When Sr2TiSnO6 (P4/m) is calculated with DFT-PBE, the volume is 13.0 Å³/atom.
When GeSi2N4 (R3m) (under an applied pressure of 4 GPa) is calculated with DFT-PBEsol, the electron effective mass is 0.37 m_e.
When MgSiSb2 (Pna21) is calculated with DFT-PBEsol, the calculated smallest direct gap is 0.954 eV.
We ran DFT-PBE on K4BePAs (R3m) (under +3.38% shear between [1-100] and [0001]) and found that its mean distance to the nearest neighbour is 2.776 Å, its shortest distance from Be to its first shell of neighbours is 1.990 Å and its longest distance from Be to its first shell of neighbours is 2.097 Å.
When layered perovskite Rb2MgF4 is calculated with DFT-PBEsol, the formation energy is -3.13 eV/atom.
When cubic double perovskite Ba2ZnWO6 (ε_[110] = +2.4%, uniaxial) is calculated with PET-MAD-S 1.6+D3(BJ) (machine-learned potential), the volume is 13.4 Å³/atom. Measurements on unstrained Ba2ZnWO6 (Fm-3m) find a volume of 13.37 Å³/atom (diffraction).
We ran AM05 on Pd (I4/mmm) and found that its calculated band gap is 0.00 eV. Measurements on Pd (Fm-3m) find a band gap of 0 eV (a metal, no gap).
When ordered MoSi0.5Ge1.5 (Pm) is calculated with TPSS, the density of states within about 0.4 eV of the Fermi level is 0.130 states/eV per atom.